First-principles data

scheelite-type BaMoO$_4$, +1.5% biaxial strain parallel to (001), zero out-of-plane strain by r²SCAN => total (electronic + ionic) dielectric constant 9.9; vs expt.: unstrained BaMoO4 (I41/a): static permittivity = 9.3 (ceramic, microwave frequency)
TaRuAs (space group F-43m) by PBEsol (remark: doubtful) => total (electronic + ionic) dielectric constant 31.0
AgAlTe$_2$ (space group I-42d), under uniaxial strain of -0.8% in the [110] direction by r²SCAN => total (electronic + ionic) dielectric constant 9.5
cristobalite-type GeO$_2$ (space group P4$_1$2$_1$2), biaxial ε$_∥$ = +1%, (110) plane by r²SCAN => total (electronic + ionic) dielectric constant 5.3; vs expt.: unstrained GeO2 (P42/mnm): static permittivity = 14.5 (single crystal, in the basal plane, infrared reflectance)